Computed values

We ran r2SCAN+rVV10 on Ca2MnS3 in Pnma and found that its highest magnetic moment on any atom is 4.02 Bohr magnetons, its net magnetization is 0.00 T and its ferromagnetic stabilization energy relative to the lowest competing magnetic order is -92 meV per magnetic atom.

We ran Boltzmann equation in the hybrid HSE06 on lanthanum scandium telluride (LaSc3Te6) in P2_1/m, no. 11 (temperature: 300) and found that its average lattice thermal conductivity at 300 K from the Boltzmann transport equation (HSE06) is 1.74 W m⁻¹ K⁻¹, its min. principal κ_L (300 K, BTE, HSE06) is 1.09 W m⁻¹ K⁻¹, its max-to-min anisotropy ratio of the phonon thermal conductivity at 300 K from HSE06 BTE calculations is 2.30, its average phonon linewidth-to-frequency ratio at 300 K from the Boltzmann transport equation with HSE06 is 1.89 % and its relative weight of the Wigner coherence term in κ_lat at 300 K (BTE with the HSE06 hybrid functional) is 11.44 %.

When a (116) slab of Sc2InSn3 intermetallic in I4_1/amd, no. 141 is calculated with r2SCAN, the work function is 4.03 eV.

We ran HSE06 on monoclinic indium orthovanadate in C2/m, no. 12 and found that its volume per atom is 13.8 A^3/atom. Experiment gives InVO4 (Cmcm) a volume of 13.53 Å³/atom (diffraction).

When a (13-41) slab of strontium ruthenium oxide (Sr4RuO6) in R-3c, no. 167 is calculated with r2SCAN (remark: may be polar), the surface energy per unit area is 1.15 J m-2.

We ran r2SCAN+rVV10 on CsNdCdTe3 in Cmcm and found that its lattice contribution to the thermal conductivity at 300 K, maximized over direction (Boltzmann equation, r2SCAN functional) is 1.41 W m⁻¹ K⁻¹.

When As1 Ca2 I1(10-17) surface in R-3m, no. 166 is calculated with r2SCAN+rVV10, the surface energy per unit area is 0.54 J m-2.

When Mn3Pt7 intermetallic in C2/m, no. 12 is calculated with r2SCAN, the calculated density is 17.00 g/cm3, the energy above the lowest-energy combination of other phases is 21 meV/atom, the energy of cohesion is 5.49 eV/atom and the Fermi-level density of states is 0.66 per eV per atom.

When As1 Rh1 S1 in P2_13, no. 198 is calculated with r2SCAN, the computed bandgap energy is 1.41 eV. In the lab, As1 Rh1 S1 (phase not stated) shows a band gap of 1.2 eV.

We ran Boltzmann equation in the hybrid HSE06 on Ag2 Cd1 Ge1 Te4 in I-4, no. 82 and found that its relative weight of the Wigner coherence term in κ_lat at 300 K (BTE with the HSE06 hybrid functional) is 7.00 %, its max-to-min anisotropy ratio of the phonon thermal conductivity at 300 K from HSE06 BTE calculations is 1.05, its min. principal κ_L (300 K, BTE, HSE06) is 1.24 W m⁻¹ K⁻¹, its average phonon linewidth-to-frequency ratio at 300 K from the Boltzmann transport equation with HSE06 is 4.60 % and its orientation-averaged phonon thermal conductivity at 300 K calculated with the HSE06 hybrid functional is 1.3 W m⁻¹ K⁻¹.

When NaMg9Ag2 intermetallic in I4_1/amd, no. 141 is calculated with r2SCAN, the net magnetization is 0.00 μB/atom.

We ran strained cells' levels (r2SCAN, without spin-orbit coupling) on schafarzikite-type zinc antimonite and found that its CBM deformation potential E_def is 2.9 eV.

When N3 Si1 Ti4 in P6_3/mmc, no. 194 (element: Si) is calculated with r2SCAN, harmonic, the RMS displacement of Si along one axis at 298 K (r2SCAN) is 0.093 Å.

When defect chalcopyrite HgAl2Te4 is calculated with HSE06, the computed bandgap energy is 1.96 eV.

We ran r2SCAN on a (22-1) slab of magnesium beryllium sulfide (MgBe2S3) in Cc, no. 9 and found that its surface energy per unit area is 0.81 J m-2.

When CuMnO2 in C2/m is calculated with r2SCAN+U, the phonon mean free path at 50% cumulative lattice thermal conductivity at 300 K (BTE, r2SCAN+U) is 65.3 nm and the r2SCAN+U BTE 4ph share of heat-carrying phonon scattering at T = 300 K is 15.0 %.